Simulation summary

r²SCAN gives TiTaNb (P3m1) a cell volume per atom of 17.7 Å³/atom.

r2SCAN+rVV10 predicts that MgPu2Br6 (C2/m) has a cell volume per atom of 30.5 Å³/atom.

r2SCAN+rVV10 gives CsCuTeBr₆ (C2) a cell volume per atom of 36.1 Å³/atom.

r²SCAN gives Hf₂TiFe₂Pd₂As₄ (Pm) a cell volume per atom of 16.8 Å³/atom.

r2SCAN+rVV10 predicts that K₆Tl₂Sb₃ (C2/c) has a cell volume per atom of 36.5 Å³/atom. When K6Tl2Sb3 (C2/c) is measured, the volume is 36.89 Å³/atom (diffraction).

r2SCAN+U gives BiMnGaO₅ (Pbam) a cell volume per atom of 11.5 Å³/atom.

r²SCAN gives strontium carbide (Immm) a cell volume per atom of 19.6 Å³/atom. Experiment gives SrC2 (I4/mmm) a volume of 19.09 Å³/atom (diffraction).

r²SCAN gives Mg₄Ag₂Au₃ (C2/m) a cell volume per atom of 17.6 Å³/atom.

r2SCAN+rVV10 predicts that Hg(SeH)Br (Cm) has a cell volume per atom of 24.9 Å³/atom.

r2SCAN+rVV10 gives Y₆As₂Te₃Se (C2/m) a cell volume per atom of 26.5 Å³/atom.

r²SCAN gives NbMnRuGe (F-43m) a cell volume per atom of 13.8 Å³/atom.

r²SCAN gives Nb₂V₃Mo₆ (C2/m) a cell volume per atom of 15.4 Å³/atom.

r²SCAN gives La2NiPd3Al2 (P3m1) a cell volume per atom of 20.3 Å³/atom.

r2SCAN+rVV10 predicts that KLiBiCl₅ (C2/c) has a cell volume per atom of 28.7 Å³/atom.

r²SCAN gives BaSr₁₄La (P4/mmm) a cell volume per atom of 55.6 Å³/atom.

r2SCAN+rVV10 predicts that In₃Se₂ (Fdd2) has a cell volume per atom of 25.5 Å³/atom.

r²SCAN predicts that Mg2Ga (Pnma) has a cell volume per atom of 19.8 Å³/atom. Measurements on Mg2Ga (P-62c) find a volume of 20.15 Å³/atom (diffraction).

r²SCAN predicts that LiGaGe (P63mc) has a cell volume per atom of 17.1 Å³/atom. When it is measured, the volume is 17.07 Å³/atom (diffraction).

r²SCAN predicts that Li₃MnPdO₆ (C2) has a cell volume per atom of 9.4 Å³/atom.

r2SCAN+rVV10 predicts that TeSO₄ (C2/c) has a cell volume per atom of 18.7 Å³/atom.

r2SCAN+U predicts that Li₄Mn₃Sb(PO₄)₄ (P1) has a cell volume per atom of 11.5 Å³/atom.

r²SCAN gives Ba₂InSn₂ (C2/m) a cell volume per atom of 36.0 Å³/atom.

r2SCAN+rVV10 predicts that KRuCl₆ (R3̄) has a cell volume per atom of 24.6 Å³/atom.

r2SCAN+rVV10 gives C16H15ClN2O (P-1) a cell volume per atom of 9.7 Å³/atom.